r2SCAN gives CuMg$_2$Ca in P4/nmm, no. 129 a DOS(E$_F$) of 0.53 per eV per atom.
r2SCAN gives Pd$_2$IrSc$_3$ in P4/mmm, no. 123 an average Bader charge of Sc of 1.61 e, an average Bader charge of Ir of -1.83 e and an average Bader charge of Pd of -1.50 e.
r2SCAN+SOC predicts that orthorhombic LuLaO$_3$ has an energy separation of the spin-split valence bands of 0.00 meV, a VB spin-splitting coefficient α of 0.00 eV Å, a conduction band spin-splitting energy of 0.00 meV and a conduction-band spin-splitting coefficient α of 0.00 eV Å.
r2SCAN gives BiZr$_3$ in P2$_1$/m, no. 11 (remark: metallic, and in good metals electrons carry most of the heat) a K/μ of 2.31, a speed of longitudinal sound waves of 4.07 km/s, a transverse speed of sound of 2.13 km/s, an average sound speed v$_{avg}$ of 2.38 km/s, a Debye temp. of 245 K and a minimal lattice thermal conductivity (k$_{min}$) of 0.55 W/m·K.
r2SCAN gives Rb$_3$HSe$_2$O$_8$ in C2/c, no. 15 a cell volume per atom of 17.2 Å3/atom. In experiments on Rb3HSe2O8 (C2), the volume is 16.71 Å³/atom (4 K, diffraction).
r2SCAN shifted to the HSE06 gap predicts that GaSm$_3$O$_6$ in Cmc2$_1$, no. 36 has a n$_a$(589 nm) of 1.96, a refractive index at 589 nm for light polarized along b of 1.96 and a refractive index along the c axis at 589 nm of 1.98.
r2SCAN gives K4TlF5 in I4/m a number of electrons in occupied 2p states per F atom of 5.8 and an occupied F 2p band centre relative to the VBM of -2.29 eV.
r2SCAN predicts that PtIrB in Fdd2, no. 43 has a mass per unit volume of 17.6 g cm⁻³.
r2SCAN+rVV10 predicts that LuBr2Cl in C2 has a valence-band hole effective mass at an angle of 20° to the reciprocal axis c* of 0.73 m_0, an effective mass of holes at 20° to the a-axis of 3.4 m_0 and a hole effective mass along the b axis of 6.6 m_0.
r2SCAN gives GaV$_{12}$As$_3$ in Pmmm, no. 47 an EFG tensor eigenvalue V$_{zz}$ for Ga of 0.64 ×10²¹ V/m², an EFG asymmetry parameter η at the Ga site of 0.63, a modulus of the gallium nuclear quadrupole coupling e²Qq/h of 2.65 MHz and a highest nuclear quadrupole resonance frequency of gallium of 1.41 MHz.
r2SCAN gives AlFeNb in Imma, no. 74 an average Bader charge of Nb of 0.61 e, an average Bader charge of Fe of -1.58 e and an average Bader charge of Al of 0.97 e.
r2SCAN gives W2Ru5AlB2 in P4/mbm a W 5d partial density of states at the Fermi level per eV per W atom of 0.31, a Ru 4d partial density of states at the Fermi level per eV per Ru atom of 0.22, an Al 3p partial density of states at the Fermi level per eV per Al atom of 0.051 and a B 2p partial density of states at the Fermi level per eV per B atom of 0.047.
r2SCAN+U predicts that CuGa2O4 in I41/amd has an EFG tensor eigenvalue V$_{zz}$ for Cu of -25.5 ×10²¹ V/m², an EFG asymmetry parameter η at the Cu site of 0.00, a modulus of the copper nuclear quadrupole coupling e²Qq/h of 136 MHz, a highest nuclear quadrupole resonance frequency of copper of 67.8 MHz, an EFG tensor eigenvalue V$_{zz}$ for Ga of 2.32 ×10²¹ V/m² and an EFG asymmetry parameter η at the Ga site of 0.71.
r2SCAN predicts that PtRh$_3$LaB in P6/mmm, no. 191 has an interband contribution to ε$_2$ at 3 eV of 16 and an interband contribution to ε$_2$ at 5 eV of 8.2.
r2SCAN+U predicts that Ba3FeTa2O9 in C2/m has a T$_{MF}$ of 4.4 K and a Curie–Weiss temperature of -5.6 K.
r2SCAN gives EuIn2Pb in P4/mmm a calculated SOC-corrected band gap of 0.00 eV.
r2SCAN+SOC predicts that Ni4AuIn in F-43m has an orbital contribution to the Ni magnetic moment with spins oriented along the a axis of 0.038 Bohr magnetons.
HSE06 gives SnCo$_3$O$_8$ in P6$_3$mc, no. 186 a calculated bandgap of 2.54 eV.
r2SCAN gives LaCa$_2$Ba in P4/mmm, no. 123 a magnetic moment per atom of 0.00 μB/atom.
r2SCAN+U predicts that Cr$_3$AmB$_4$O$_{12}$ in C2, no. 5 has a magnetic moment per atom of 0.75 μB/atom.
r2SCAN predicts that Zn$_4$Ti$_5$Hf in P4/mmm, no. 123 has a ħω_p (intraband, unscreened) of 2.37 eV, a lowest unscreened intraband plasma energy over electric-field directions of 0.96 eV, a lowest volume plasmon energy E$_p$ of 15.63 eV, a −ε′/ε″ (633 nm) of 0.11, a fraction of incident sunlight absorbed by an opaque specimen of 43 % and a visible light transmission (VLT) through a 10 nm film of 23 %.
r2SCAN+rVV10 predicts that C$_{13}$H$_9$ClFNO in Cc, no. 9 has an E$_f$ of -0.18 eV per atom.
r2SCAN predicts that CrMnZn in Imm2 (remark: metallic, and in good metals electrons carry most of the heat) has a K/μ of 1.53, a speed of longitudinal sound waves of 5.10 km/s, a transverse speed of sound of 3.02 km/s, an average sound speed v$_{avg}$ of 3.34 km/s, a Debye temp. of 410 K and a minimal lattice thermal conductivity (k$_{min}$) of 1.1 W/m·K.
r2SCAN gives Cr$_3$W$_4$ in P6/mmm, no. 191 an absorption cross section per unit volume of a small sphere in water from 400 to 700 nm of 8.8 μm²/μm³ and an absorption cross section per unit volume of a small sphere in water from 700 to 1350 nm of 3.5 μm²/μm³.
r2SCAN+rVV10 gives TiSe2 in R-3m (remark: elastically unstable) a mass per unit volume of 4.70 g cm⁻³. Experimentally, TiSe2 (hexagonal, P-3m1) has a density of 5.26 g/cm³.
r2SCAN gives Zn$_{16}$Sc$_2$Si in R3m, no. 160 an intensity reflection coefficient at 450 nm of 65 %, an intensity reflection coefficient at 550 nm of 60 %, an intensity reflection coefficient at 633 nm of 59 % and an intensity reflection coefficient at 650 nm of 59 %.
r2SCAN gives Y3Ni4B4N3 in I4/mmm a DOS(E$_F$) of 0.38 per eV per atom.
r2SCAN+U shifted to the HSE06 gap gives CrLaF$_7$ in P2$_1$/c, no. 14 a refractive index at 589 nm for light polarized along b of 1.57, a principal index of refraction at λ = 589 nm with vibration direction 9° from c of 1.60 and a refractive index n for 589 nm light polarised nearly normal to the b–c plane of 1.64.
r2SCAN gives Al$_2$Zr$_5$Sc in Pbam, no. 55 a DOS(E$_F$) of 0.86 per eV per atom.
r2SCAN predicts that Au$_2$Mg$_9$Ba in I4$_1$/amd, no. 141 has a cell volume per atom of 23.3 Å3/atom.
r2SCAN gives SnPt$_9$Hf$_2$ in P4/mmm, no. 123 an elastic tensor component C$_{11}$ of 336 GPa, an elastic tensor component C$_{12}$ of 190 GPa, an elastic tensor component C$_{13}$ of 188 GPa, an elastic tensor component C$_{33}$ of 325 GPa, an elastic tensor component C$_{44}$ of 105 GPa and an elastic tensor component C$_{66}$ of 118 GPa.
r2SCAN+rVV10 predicts that C$_8$H$_5$F$_3$O$_2$ in P2$_1$/c, no. 14 has a conduction-band density-of-states effective mass of 9.7 m_0, a N$_c$ at room temperature of 7.6e+20 cm^-3, a CB1–CB2 separation of 0.00 eV, an effective hole mass of 2.7 m_0, a m*$_{DOS}$,h of 7.0 m_0 and an effective density of states in the valence band at room temperature of 4.7e+20 cm^-3.